Simulation summary

At the PET-MAD-S 1.6 (machine-learned potential) level, a BaSr2Pd2(110) slab (Cmc21, orthorhombic) (13.2 Å thick layer) shows a surface energy σ of 0.7 J m-2.
According to DFT-HSE06, KRbSn2O3 (R-3m, rhombohedral) has an orientationally averaged effective hole mass (harmonic average) of 0.245 m0.
At the r2SCAN+rVV10 level, Sr2CoReO6 (P21/c, monoclinic) (remark: not the ground state; doubtful: it includes the strain energy of another functional's geometry) shows an E_f of -2.4 eV/atom.
At the DFT-HSE06 level, a ZrNbGa(100) slab (P4/nmm, tetragonal) (9.6 Å thick layer) shows a work function of 3.7 eV.
According to DFT (LDA), a sheet of W2Se3Te (P2/m) (1 layer) has an orientationally averaged effective hole mass (harmonic average) of 0.510 m0.
At the DFT (LDA) level, Mo substituting for Bi in Pd2BiTe3 (P-3m1) (1 in 6) (remark: doubtful: it includes the strain energy of another functional's geometry) shows a substitution energy of 3.4 eV.
According to PET-OMat-S+D3(BJ) (machine-learned potential), Cd4HgSeTe4 (I-4, tetragonal) has a bulk modulus of 41 GPa.
According to DFT-PBEsol, LaRhPdP2 (P4/nmm, tetragonal) (remark: without LO-TO splitting) has a maximum zone-center phonon frequency (no LO-TO splitting) of 361 cm^-1.
According to WC, a Sc5GeS4(100) slab (I4/m, tetragonal) (8.2 Å thick layer) has a density of states within about 0.2 eV of the Fermi energy of 0.471 states/eV per atom.
At the DFT-r2SCAN level, a germanium-for-gold substitution in L12 AuCu3 (Pm-3m, cubic) (1/8 substitution) shows a density of states within about 0.4 eV of the Fermi energy of 0.288 states/eV per atom.
At the DFT-HSE06 level, Cu6Zn5Ge (P2/m, monoclinic) shows a theoretical band-gap energy of 0.0 eV.
According to DFT-HSE06, DyAg2In (Fm-3m, cubic) has a theoretical band-gap energy of 0.0 eV.
According to DFT-HSE06, the (11-20) surface of Ba2AuCu (R3m) (11.4 Å film) (remark: doubtful: it includes the strain energy of another functional's geometry) has a surface energy σ of 0.5 J m-2.
According to DFT-r2SCAN, neutral silver on the yttrium site in Y2PtAg (P4/mmm, tetragonal) (supercell of 32 atoms) has a density of states within about 0.4 eV of the Fermi energy of 0.605 states/eV per atom.
According to DFT-r2SCAN, a neutral Ge-on-Se antisite (site 1 of 3) in La8GeSe7 (I4/mmm) (32-atom cell, from the pure elements) has a defect formation energy of 2.0 eV.
At the vdW-DF-cx level, a (110) film of LaCu2 (≈13 Å thick, Cu → Au substitution at the outermost Cu sites) shows a work function of 3.0 eV.
According to DFT-PBEsol, a ScZrZn2(110) slab (P4/mmm, tetragonal) (6.9 Å thick layer) has a density of states within about 0.2 eV of the Fermi energy of 1.145 states/eV per atom.
According to DFT-PBEsol, a neutral fluorine interstitial defect in SnHfGe2O7 (C2, monoclinic) (33-site supercell, all Δμ = 0 relative to the elemental phases) has a defect formation energy of -2.0 eV.
At the DFT-PBEsol level, the (110) surface of cotunnite (PbCl2) (Pnma) (3.6 Å film) shows an ionisation energy of 6.6 eV.
At the LAK level, Sc20TaGe11 (Amm2, orthorhombic) shows a density of states within about 0.4 eV of the Fermi energy of 0.614 states/eV per atom.
At the HISS level, an In3Al2As4Sb(010) slab (Imm2, orthorhombic) (8.5 Å thick layer) shows a theoretical band-gap energy of 1.5 eV.
At the PET-OMAD-S (machine-learned potential) level, a Ti3Nb2C2N3(110) slab (I4/mmm, tetragonal) (8.6 Å thick layer) shows a surface energy σ of 1.4 J m-2.
At the SevenNet-0 (machine-learned potential) level, TlF (Pmmn) (remark: doubtful: it relaxed to a cell whose proportions differ from the given one's by over 8%) shows a cell volume per atom of 25 Å^3/atom. As measured, TlF (Pma2) has a volume of 20.52 Å³/atom (diffraction).
At the TPSS level, KTlI2 (C2/m, monoclinic) shows a theoretical band-gap energy of 3.3 eV.
At the DFT (LDA) level, KRbTiBrCl5 (Imm2, orthorhombic) (remark: doubtful: it includes the strain energy of another functional's geometry) shows an E_f of -2.0 eV/atom.
According to LDA (VWN), a CaRu2As2(100) slab (I4/mmm, tetragonal) (8.3 Å thick layer) has a density of states within about 0.2 eV of the Fermi energy of 0.595 states/eV per atom.
According to r2SCAN+rVV10, FePt2Ni2 (R3m, rhombohedral) has a density of states within about 0.2 eV of the Fermi energy of 0.817 states/eV per atom, a degree of spin polarisation around E_F of -58.92 % and a largest on-site spin moment of 3.147 Bohr magnetons.
At the DFT (LDA) level, CaHfO3 (R-3, rhombohedral) (remark: doubtful: it includes the strain energy of another functional's geometry) shows an E_f of -3.8 eV/atom. In the lab, CaHfO3 (Pnma) shows a formation enthalpy of -425.1 kcal/mol (298 K).
According to HSEsol, a ScHfTaO6(100) slab (P42nm, tetragonal) (9.6 Å thick layer) has a theoretical E_g^dir of 5.262 eV.
According to r2SCAN+D3(BJ), a sheet of Pt5Se7Te3 (Cm) (1 layer) (remark: doubtful) has an ionisation energy of 5.7 eV.
At the DFT-HSE06 level, the (001) surface of Fe4PdNi7 (P-1) (12.3 Å film) shows a total magnetic moment per atom of 1.6 μB per atom.
At the DFT-HSE06 level, a sulfur-for-tellurium substitution (site 2 of 2) in ScTe (P63/mmc, hexagonal) (6.25% S doping) (remark: doubtful: the average over energy may be far from the value at the Fermi level itself, and can even change the other way) shows a density of states within about 0.4 eV of the Fermi energy of 0.468 states/eV per atom.